{"compound": "monoclinic Fe5SiO8", "space_group": "#14", "method": "r²SCAN+U", "volume [Å³ per atom]": 10.6}
{"compound": "cubic silver(I) molybdate (Ag2MoO4)", "space_group": "#227", "method": "r²SCAN", "volume [Å³ per atom]": 14.3, "measured": "volume 14.45 Å³/atom (298 K, diffraction)"}
{"compound": "orthorhombic HgBaS2", "space_group": "#26", "method": "r²SCANh", "volume [Å³ per atom]": 28.4, "measured": "volume 27.86 Å³/atom (296 K, diffraction)"}
{"compound": "orthorhombic Ga4Cr", "space_group": "#58", "method": "r²SCAN", "volume [Å³ per atom]": 17.6}